WS2 (P63/mmc), +3% biaxial strain in the (0001) plane, other dimensions held by HSE → calculated band gap 1.2 eV; vs measured: unstrained WS2 (2H, P63/mmc): band gap 1.35 eV